Calculated properties

formula  symmetry  system  method  result  experiment
Ta2Nb3N5  Immm  -  r2SCAN meta-GGA  a 3.080 Å; unit-cell parameter b 4.361 Å; length of lattice vector c 16.00 Å; mass per unit volume 10.98 g/cm3; nearest-neighbor distance averaged over all atoms 2.173 Å  -
tungsten palladium silicide (WPdSi)  No. 62  -1% equibiaxial strain in (001)  DFT (PBE)  a 6.454 Å; unit-cell parameter b 3.603 Å; length of lattice vector c 7.545 Å; mass per unit volume 12.05 g/cm3; nearest-neighbor distance averaged over all atoms 2.455 Å; shortest W–X distance (X in the first shell) 2.640 Å  -
scandium copper selenide (ScCu3Se3)  No. 148  -  r2SCAN meta-GGA  a 6.818 Å; length of lattice vector c 19.32 Å; mass per unit volume 6.053 g/cm3; nearest-neighbor distance averaged over all atoms 2.453 Å; shortest Sc–X distance (X in the first shell) 2.732 Å; maximum first-shell Sc–neighbour separation r_max 2.744 Å  ScCu3Se3 (trigonal, P-3): density 6.5 g/cm³ (X-ray)
sodium oxide (NaO)  No. 71  -  DFT (PBE)  a 3.623 Å; unit-cell parameter b 4.904 Å; length of lattice vector c 6.144 Å; mass per unit volume 2.373 g/cm3; nearest-neighbor distance averaged over all atoms 1.957 Å; shortest O–X distance (X in the first shell) 1.542 Å  NaO (hexagonal, P-62m): density 2.55 g/cm³
4H-SiC  -  +1.6% equibiaxial strain in (0001)  DFT (PBE)  a 3.143 Å; length of lattice vector c 10.10 Å; mass per unit volume 3.082 g/cm3; nearest-neighbor distance averaged over all atoms 1.905 Å; shortest Si–X distance (X in the first shell) 1.902 Å; maximum first-shell Si–neighbour separation r_max 1.919 Å  unstrained SiC (4-layer polytype, P63mc): density 3.2 g/cm³ (ceramic, sintered, mixed 4H/6H, powder with 1.69 wt% O); unstrained SiC (4H, P63mc): a = 3.08 Å (may contain about 1 at% Al, X-ray diffraction)
ordered GaTe0.5Se0.5  No. 164  -  PBE+D3(BJ)  a 3.933 Å; length of lattice vector c 32.55 Å; mass per unit volume 5.269 g/cm3; nearest-neighbor distance averaged over all atoms 2.517 Å; shortest Te–X distance (X in the first shell) 2.640 Å; maximum first-shell Te–neighbour separation r_max 2.641 Å  -
delafossite AuAlO2  No. 166  at 6 gigapascals  DFT (PBE)  a 2.839 Å; length of lattice vector c 18.66 Å; mass per unit volume 9.788 g/cm3; nearest-neighbor distance averaged over all atoms 2.103 Å; shortest O–X distance (X in the first shell) 1.905 Å; maximum first-shell O–neighbour separation r_max 1.905 Å  -
Ga2Se3  P6122  at 6 GPa  DFT (PBEsol)  a 6.464 Å; length of lattice vector c 17.91 Å; mass per unit volume 5.787 g/cm3; nearest-neighbor distance averaged over all atoms 2.352 Å; shortest Se–X distance (X in the first shell) 2.332 Å; maximum first-shell Se–neighbour separation r_max 2.460 Å  -
La2RuCuSb4  P-4m2  -  DFT (PBE)  a 4.463 Å; length of lattice vector c 10.24 Å; mass per unit volume 7.569 g/cm3; nearest-neighbor distance averaged over all atoms 2.952 Å; shortest Sb–X distance (X in the first shell) 2.656 Å; maximum first-shell Sb–neighbour separation r_max 3.413 Å  -
magnesium cobalt oxide (MgCoO2)  No. 166  -  DFT (PBEsol)  a 2.941 Å; length of lattice vector c 14.70 Å; mass per unit volume 5.216 g/cm3; nearest-neighbor distance averaged over all atoms 2.083 Å; shortest Mg–X distance (X in the first shell) 2.072 Å; maximum first-shell Mg–neighbour separation r_max 2.072 Å  -
copper indium iodide (CuInI4)  No. 164  +1.2% equibiaxial strain in (0001)  PBE+D3(BJ)  a 4.139 Å; length of lattice vector c 25.85 Å; mass per unit volume 5.941 g/cm3; nearest-neighbor distance averaged over all atoms 2.944 Å; shortest Cu–X distance (X in the first shell) 2.821 Å; maximum first-shell Cu–neighbour separation r_max 2.823 Å  -
wurtzite InSb  P63mc  -1.6% biaxial strain in the (0001) plane  DFT (PBE)  a 4.606 Å; length of lattice vector c 7.761 Å; mass per unit volume 5.509 g/cm3; nearest-neighbor distance averaged over all atoms 2.844 Å; shortest In–X distance (X in the first shell) 2.844 Å; maximum first-shell In–neighbour separation r_max 2.874 Å  InSb (P63mc): a = 4.571, c = 7.522 Å (nanostructure, X-ray diffraction); unstrained InSb (cubic, F-43m): density 5.775 g/cm³ (300 K)